Cr2Se2Cl (space group Pnma) by DFT-r2SCAN → volume 21 Å³ per atom
Cs2LiScF6 (space group Fm-3m) by DFT-r2SCAN → volume 16 Å³ per atom
GdTa2V2C5 (space group R-3m) by DFT-r2SCAN → volume 11 Å³ per atom
L12 TiNi3 (space group Pm-3m), NSP calculation by DFT-r2SCAN → volume 11 Å³ per atom; vs observed: TiNi3 (P63/mmc): volume = 11.67 Å³/atom (diffraction)
HgB2O3F (space group P-3) by r2SCAN+rVV10 → volume 12 Å³ per atom
Zr5GaGe3 (space group Cmcm) by DFT-r2SCAN → volume 19 Å³ per atom
LiMgVF7 (space group C2) by r2SCAN+U → volume 11 Å³ per atom
YMg2Rh5Bi2 (space group R-3m) by DFT-r2SCAN → volume 18 Å³ per atom